Computed values

rhombohedral ordered Mg0.6Zn0.4O (R-3m), external pressure of 4 GPa; hybrid DFT (HSE06); theoretical electronic band gap: 4.89 eV
B2 cobalt monoaluminide, (111) plane strained biaxially by +3%; HSE03; theoretical electronic band gap: 0.00 eV; vs measured: unstrained CoAl (Pm-3m): band gap = 0 eV (metallic, no gap)
CrB-type scandium monosilicide (Cmcm); r2SCAN-L; theoretical electronic band gap: 0.00 eV; vs measured: band gap = 0 eV (metallic, no gap)
monoclinic RhScBr6 (C2), lattice parameters set to RhAlBr6 values; DFT-LDA; theoretical electronic band gap: 1.43 eV
ScInPbCl6 (P312); rSCAN; theoretical electronic band gap: 3.44 eV
orthorhombic NbZr2C (Cmcm), (010) plane strained biaxially by +2%; hybrid DFT (HSE06); theoretical electronic band gap: 0.00 eV
monoclinic Ta2NbRu6Pt3 (C2/m), external pressure of 6 GPa; DFT-LDA; theoretical electronic band gap: 0.00 eV
hexagonal BaPdSb (P-6m2); r2SCAN+rVV10; theoretical electronic band gap: 0.00 eV
tetragonal ordered PbS0.5Se0.5 (I41/amd), external pressure of 3 GPa; DSH; theoretical electronic band gap: 0.33 eV; vs measured: PbS0.5Se0.5 (alloy, Fm-3m) at ambient pressure: band gap = 0.33 eV (300 K)
Li2O (P42/mnm); ωB97X; theoretical electronic band gap: 10.00 eV; vs measured: Li2O (Fm-3m): band gap = 8.0 eV (single crystal)
orthorhombic HgSiTe (Pmmn), lattice parameters set to HgSiSe values; DFT-LDA; theoretical electronic band gap: 0.00 eV
tetragonal Li4TiS4 (I-42m); hybrid DFT (HSE06); theoretical electronic band gap: 3.55 eV
cubic PtSb2 (platinum diantimonide) (Fm-3m); hybrid DFT (HSE06); theoretical electronic band gap: 0.00 eV; vs measured: PtSb2 (Pa-3): band gap = 0.1 eV (indirect, approximate, optical absorption)
tetragonal MgGdPtGe2 (I-4m2); DFT (PBEsol); theoretical electronic band gap: 0.00 eV
cubic CdZrCu4 (F-43m); r2SCAN+rVV10; theoretical electronic band gap: 0.00 eV
tetragonal ordered CaS0.5Se0.5 (P4/mmm), lattice parameters set to Sr2SSe values; DFT (r2SCAN); theoretical electronic band gap: 2.94 eV